First-principles data

Formula, Space group, Theory, Result, experiment
AuCrS2, R-3m, r2SCAN, net magnetization 0.0 μ_B/atom, -
strontium digallide (SrGa₂), P6/mmm, r2SCAN, "phonon-limited resistivity along the most conductive direction at room temperature 22.14 uOhm cm; ρ_max/ρ_min over crystal directions 2.44; Ziman resistivity ρe-ph at T = 77 K (r²SCAN) 4.95 uOhm cm; r2SCAN phonon-limited TCR at room temperature 0.35 % per K; τ_Drude (300 K, r2SCAN) 11.8 fs; r2SCAN plasma frequency 3.89 eV", -
KZnSb, P4/nmm, HSE06+D3, V/N 27 Å3/atom, KZnSb (P63/mmc): volume 31.24 Å³/atom (diffraction)
Fe₂NiRh, I4/mmm, r2SCAN, net magnetization 2.0 μ_B/atom, -
normal spinel lithium tetrachlorozincate, -, r2SCAN+rVV10, D_calc 2.73 g cm⁻³; E_compound − E_competing phases -7 meV per atom; cohesive energy Ec 3.28 eV/atom, -
ScNb3S5, P3m1, r2SCAN, formation energy from the elements -1.3 eV/atom, -
V-phase Sc₂AlSi₂, -, r2SCAN, V/N 17 Å3/atom, -
TaHgPbBi, P4/nmm, linear response in PBEsol, electron-phonon coupling constant λ 0.99, -
La₂Os₂I, P6₃/mmc, "r2SCAN+rVV10, from the Fermi surface", mean plasma energy ħω_p 2.22 eV, -
B2 FeCo, Pm3̄m, r2SCAN, largest site-resolved magnetic moment 3.09 μB; saturation magnetization 2.46 T; absolute spin polarisation at the Fermi level 18 %; energy change from FM to the most stable non-FM ordering 339 meV per magnetic atom, "ordered moment 3 μB (B2, for Fe, ordered alloy, approximate value, polarised neutron diffraction), saturation magnetisation 2.433 T (wairauite)"
La₂Rh₅B₄, Fmmm, time-dependent LDA, energy of the dominant peak in the electron energy-loss spectrum from time-dependent DFT 28.7 eV, -
NaCrTiS₄, Pm, r2SCAN+rVV10, "m*_DOS,e 2.11 mₑ; minimum directional electron effective mass 0.26 mₑ; heaviest principal electron mass 23.56 mₑ; energy of the next band above the CBM at the same k-point, relative to the CBM 0.13 eV; hole density-of-states effective mass 1.42 mₑ; hole effective mass in the lightest direction 0.34 mₑ", -
zirconium dibromide (ZrBr₂), P3̄m1, PBE, V/N 29 Å3/atom, -
KNa₂AuO₂, Pnnm, HSE06, calculated minimum vertical gap between the valence and conduction bands 3.61 eV, -
tin dioxide (SnO₂), I4̄2d, r2SCAN+rVV10, calculated minimum vertical gap between the valence and conduction bands 2.76 eV, "SnO2 (tetragonal, P42/mnm): band gap 3.6 eV"
Tl₃(BH₄)Cl₂, P3m1, r2SCAN+rVV10, mean refractive index change per unit pressure 50.64 10⁻³ per GPa; maximum acousto-optic figure of merit M2 for longitudinal waves 183.4 10⁻¹⁵ s³/kg; Brillouin figure (n⁷p²/ρv)_max 1508.6 10⁻⁹ m² s/kg, -
CsDySiS₄, P2₁2₁2₁, r2SCAN, formation energy from the elements -1.7 eV/atom, -
NaZn₄AsTe₃, P6₃mc, the Wannier-Mott model (on r2SCAN's masses and permittivity), a_exc (Wannier-Mott) 54.5 Å; Eb (Wannier-Mott) 0.016 eV, -
CrB-type strontium monosilicide, -, r2SCAN+rVV10, V/N 27 Å3/atom, volume 27.64 Å³/atom (diffraction)
CsHgSbSe₃, Cmcm, HSE06, calculated E_gap 1.0 eV, "band gap 1.6 eV (powder, diffuse reflectance)"
ThSn, Fm3̄m, r2SCAN+rVV10, V/N 33 Å3/atom, -
RbLiWO₄, I4̄, r2SCAN, ω_max(Γ) without LO-TO splitting 963 cm-1; position of the strongest Raman peak between 700 and 1400 cm⁻¹ 963 cm-1; scattering efficiency S of the strongest band at Raman shifts from 700 to 1400 cm⁻¹ 88.5 10⁻⁹ per cm and steradian; Raman efficiency summed over all non-longitudinal modes between 700 and 1400 cm⁻¹ 102.7 10⁻⁹ per cm and steradian; integrated intensity of the strongest Raman peak between 700 and 1400 cm⁻¹ relative to the whole spectrum 44 %, -
tritin octafluoride (Sn₃F₈), P2₁/c, HSE06, calculated minimum vertical gap between the valence and conduction bands 4.59 eV, -
Hf3TaC4, Pm-3m, PBEsol, phonon-limited resistivity along the most conductive direction at room temperature 13.63 uOhm cm; ρ_max/ρ_min over crystal directions 1.00; resistivity of a square wire of width 8 nm at room temperature 22.0 uOhm cm, -